Simulation summary

Q: What does DFT-PBEsol give for cubic perovskite lanthanum aluminate?
A: The average volume per atom is 10.8 Å³/atom.
In experiments on it, the volume is 11.11 Å³/atom (diffraction).

Task: estimate the r²SCAN+D4 result for a free-standing 2D crystal of ordered In0.5Ga0.5Te (bilayer, parallel stacking, Te over Te).
Answer: theoretical lowest direct band-gap energy E_dir 1.504 eV

Task: estimate the HSE03 result for a sheet of GeSSe (two layers, turned 180°, Se over Se) (remark: doubtful).
Answer: E_vac − E_VBM 6.34 eV

Task: estimate the DFT (r2SCAN) result for CoIr (P-6m2) (3 + 3 superlattice).
Answer: average DOS within approximately ±0.4 eV of the Fermi level 0.972 states/eV per atom, spin polarization near EF -21.45 % and largest local spin magnetic moment μ_spin 1.949 μB

Q: What does rev-vdW-DF2 give for a free-standing 2D crystal of MoTe2 (molybdenum ditelluride)?
A: The E_vac − E_CBM is 3.97 eV.

Task: estimate the GLLB-SC result for ordered Zn0.5Cd0.5Te (No. 156) (superlattice with a 1 + 1 repeat).
Answer: theoretical bandgap energy 1.20 eV

Q: What does GFN1-xTB (tight binding) give for Mo2W2S4Se3Te (Pm) (1 + 1 superlattice) (remark: doubtful: it relaxed to a cell whose proportions differ from the given one's by over 8%)?
A: The reciprocal of the direction-averaged inverse hole effective mass is 1.299 mₑ, the GH is 38.60 GPa, the Young's modulus (Voigt–Reuss–Hill average) is 95.37 GPa, the maximum phonon frequency at Γ (simulation cell) is 426.4 cm^-1 and the Hill-averaged Poisson ratio is 0.235.

Task: estimate the PET-OMat-S (machine-learned potential) result for La2Pt2SiGe (No. 25) (superlattice with a 2 + 2 repeat).
Answer: GH 22.57 GPa, Young's modulus (Voigt–Reuss–Hill average) 62.93 GPa, Hill-averaged Poisson ratio 0.394, longitudinal acoustic velocity (polycrystalline average) 3.727 km s⁻¹, aggregate shear-wave velocity VS 1.559 km s⁻¹ and θD^el 184.8 K

Q: What does DFT-PBEsol give for NaLiAl2S4 (No. 156) (superlattice with a 1 + 1 repeat) (remark: doubtful: the gap is so narrow that the bands may be inverted)?
A: The effective mass of electrons is 0.27 mₑ.

Task: estimate the DFT (LDA) result for PdBr2 (R-3m).
Answer: theoretical bandgap energy 0.00 eV

Task: estimate the DFT (r2SCAN) result for Cr3Si-type Nb3Pt.
Answer: E_form -0.47 eV/atom

Task: estimate the DFT-PBE result for Mo4NiPtAg2 (No. 25) (superlattice with a 1 + 1 repeat).
Answer: E_form 0.23 eV/atom

Q: What does DFT-PBE give for Zn2SeS (P3m1) (2 + 2 superlattice)?
A: The effective mass of electrons is 0.13 mₑ.

Q: What does DFT-PBE give for GdScO3 (gadolinium scandate) (No. 156) (superlattice with a 1 + 1 repeat)?
A: The ρ_calc is 6.409 g/cm³, the average nearest-neighbor distance ⟨dNN⟩ is 2.175 Å, the cell length a is 3.581 Å, the lattice constant c is 5.839 Å, the average distance between Gd and its 7 nearest neighbours is 2.384 Å and the average distance between Sc and its 7 nearest neighbours is 2.315 Å.
Measurements on GdScO3 (perovskite, Pnma) find a density of 6.638 g/cm³ (from unit-cell volume).

Q: What does rSCAN give for a free-standing 2D crystal of TaS2 (tantalum disulfide)?
A: The work function φ is 6.09 eV.

Task: estimate the PBE+D3(BJ) result for a free-standing 2D crystal of InS (indium monosulfide) (bilayer, one layer rotated by 180°, S at the hollow site).
Answer: cell length a 3.875 Å, average nearest-neighbor distance ⟨dNN⟩ 2.534 Å, height difference Δz between the highest and lowest atoms 13.20 Å and vertical separation of the two layer centers 8.016 Å

Q: What does PBE+D3(BJ) give for 1T-HfS2 (P-3m1)?
A: The average volume per atom is 21.5 Å³/atom.

Q: What does DFT (r2SCAN) give for tetragonal rutile vanadium dioxide?
A: The average DOS within approximately ±0.4 eV of the Fermi level is 0.448 states/eV per atom, the spin polarization near EF is 99.20 % and the largest local spin magnetic moment μ_spin is 1.107 μB.

Q: What does PBE+D3(BJ) give for a free-standing 2D crystal of Bi2Te3 (bismuth telluride) (double layer, interlayer rotation 180°, Te at the Bi top site)?
A: The interlayer binding energy Eb of the two sheets is 0.415 J/m2.

Q: What does DFT-PBEsol give for SnPbSSe (No. 156) (superlattice with a 4 + 4 repeat)?
A: The average DOS within approximately ±0.4 eV of the Fermi level is 0.114 states/eV per atom.

Q: What does PET-OMat-S (machine-learned potential) give for CuNiMnIn (No. 129) (superlattice with a 1 + 1 repeat)?
A: The average volume per atom is 14.3 Å³/atom.

Q: What does HSE06@PBE give for Zn4TeSeS2 (P-4m2) (2 + 2 superlattice)?
A: The theoretical bandgap energy is 1.75 eV.

Task: estimate the DFT-PBEsol result for YTaO4 (yttrium tantalate) (No. 119).
Answer: reciprocal of the direction-averaged inverse hole effective mass 2.885 mₑ

Task: estimate the DFT (r2SCAN) result for a free-standing 2D crystal of WS2 (tungsten disulfide) (180°-twisted bilayer, S-on-S stacking).
Answer: E_vac − E_CBM 3.89 eV

Q: What does PBE+D4 give for CuAu-ordered Ga2SbAs (P-4m2) (1 + 1 superlattice)?
A: The theoretical bandgap energy is 0.00 eV.
Experimentally, GaAs0.5Sb0.5 (alloy, F-43m) has a band gap of 0.81 eV.

Q: What does DFT (r2SCAN) give for MgSc2O4 (No. 139)?
A: The effective mass of electrons is 0.83 mₑ.

Q: What does DFT-PBE give for YScO3 (yttrium scandate) (No. 164) (superlattice with a 2 + 2 repeat)?
A: The reciprocal of the direction-averaged inverse hole effective mass is 1.170 mₑ.

Task: estimate the TPSS result for TaMoAs2 (P21/m).
Answer: average DOS within approximately ±0.4 eV of the Fermi level 0.550 states/eV per atom

Task: estimate the SevenNet-0 (machine-learned potential) result for TiWO4 (No. 65) (superlattice with a 1 + 1 repeat) (remark: doubtful: it relaxed to a cell whose proportions differ from the given one's by over 8%).
Answer: bulk modulus 214 GPa

Q: What does DFT-PBE give for HfGeSi2O8 (No. 25) (superlattice with a 2 + 2 repeat)?
A: The effective mass of electrons is 0.40 mₑ.

Task: estimate the DFT (r2SCAN) result for cubic silver oxide.
Answer: theoretical bandgap energy 0.24 eV
Experimentally, Ag2O (Pn-3m) has a band gap of 1.4 eV.

Q: What does RPBE give for MnFeCoNi2 (No. 6) (superlattice with a 1 + 1 repeat) (remark: doubtful: it includes the strain energy of another functional's geometry)?
A: The E_form is 0.03 eV/atom.